Calculated properties

LaSb9As in P4/nmm; PBEsol; volume 28.1 Å³/atom
Co$_3$FeLu$_2$ in P4$_3$32, No. 212, (110) surface; r2SCAN; surface energy 1.91 J/m2
GeSeS in C2; r2SCAN; calculated band gap 2.28 eV
Bi$_2$OSe$_2$ in P4/nmm, No. 129, carriers: holes; PBEsol, with HSE06's band energies; acoustic phonons' share of the holes' resistance, to the nearest 5% 5 %; holes' density-of-states mass on HSE06's bands 1.35 mₑ
Ag2Zr(PO4)2 in P-3, (10-11) surface; r²SCAN+rVV10; surface energy 0.62 J/m2
ordered K$_{1.875}$Na$_{0.125}$NiO$_2$ in P4/mmm, No. 123; r²SCAN+U; bulk modulus 34 GPa
LaCrO3 in #62; r²SCAN+U; formation energy -3.20 eV/atom [measured: formation enthalpy -1536 kJ/mol, or -3.184 eV/atom (298.15 K, from solid-state cell emf measured at 875-1175 K)]
Si$_2$B$_2$O$_7$ in Pmn2$_1$, No. 31; r2SCAN; highest vibration at Γ, without the longitudinal shift 1363 cm⁻¹; share of the strongest infrared line between 770 and 1250 cm⁻¹ in the strength of all 20 %; strength of the strongest infrared line between 770 and 1250 cm⁻¹ 2053 km/mol per formula unit; strength per volume of all the infrared lines between 770 and 1250 cm⁻¹ 46.94 km/mol per Å³; strongest infrared line between 770 and 1250 cm⁻¹ 1116 cm⁻¹
CdNa$_2$F$_4$ in Fd$\bar{3}$m, No. 227, gap: G0W0; the Bethe-Salpeter equation (on r²SCAN's bands, from G0W0's gap); calculated photon energy of the first bright exciton (counted from G0W0's gap) 6.52 eV
LiLuSn in F-43m, temperature: 300, bands: hse06, carriers: holes, doping: 19; strained cells' levels (r²SCAN, without spin-orbit coupling); holes' deformation potential 2.5 eV
Ta$_2$SnCoO$_8$ in Immm, No. 71; r²SCAN+U; volume 11.7 Å³/atom
orthorhombic perovskite NbRbO$_3$; r²SCAN, of the electrons alone, at long wavelengths; birefringence 0.239; refractive index 2.156
TiV2C3 in P21/m; PBEsol; volume 9.1 Å³/atom
CuRb$_3$O$_2$ in P4$_1$2$_1$2, No. 92; r²SCAN+U; density 4.17 g/cm³; energy above competing phases 8 meV/atom
NbRbSe$_3$ in P2$_1$2$_1$2$_1$, No. 19, temperature: 600, bands: hse06, doping: 19; Boltzmann transport at a constant relaxation time (r²SCAN's bands fitted to HSE06's, with spin-orbit coupling); Seebeck coefficient with 10¹⁹ holes per cm³ at 600 K from the bands alone 464 μV/K; conductivity mass with 10¹⁹ holes per cm³ at 600 K 1.42 mₑ; complexity factor with 10¹⁹ holes per cm³ at 600 K 1.5; peak power factor with holes at 600 K for 10 fs 17.9 μW/(cm K²); peak power factor with holes at 600 K for 10 fs along the best axis 47.5 μW/(cm K²); ratio of the best axis's peak power factor with holes at 600 K to the worst axis's at that doping 19.0
CuMnCrO4 in P4122; r²SCAN+U; volume 10.3 Å³/atom
In$_3$Se$_4$ in R$\bar{3}$m, No. 166; linear response in r²SCAN; electron-phonon coupling λ 0.71
r-BN in R3m; r²SCAN, of the electrons alone, at long wavelengths; birefringence 0.503; refractive index 1.928 [measured: BN (hexagonal layered (hBN), P63/mmc): size of the birefringence 0.9 (single crystal, at 250 nm, optically negative, imaging spectroscopic ellipsometry); BN (zincblende, F-43m): refractive index 2.117 (visible range)]
Sn$_2$Na$_2$S$_3$ in Cm, No. 8, (021) surface; r²SCAN+rVV10; surface energy 0.46 J/m2
GaCs$_7$As$_2$ in Immm, No. 71; r2SCAN; volume 73.8 Å³/atom
CrFe$_3$Bi$_4$O$_{12}$ in P1, No. 1; r2SCAN; formation energy -1.55 eV/atom
Ca$_2$AgNi$_2$As$_3$O$_{12}$ in C2/c, No. 15; r²SCAN+U; magnetic moment 0.00 μB/atom
Sc3MoO6 in R-3; r²SCAN+U; bulk modulus 185 GPa
HfFeTe in F$\bar{4}$3m, No. 216; r²SCAN+rVV10; bulk modulus 160 GPa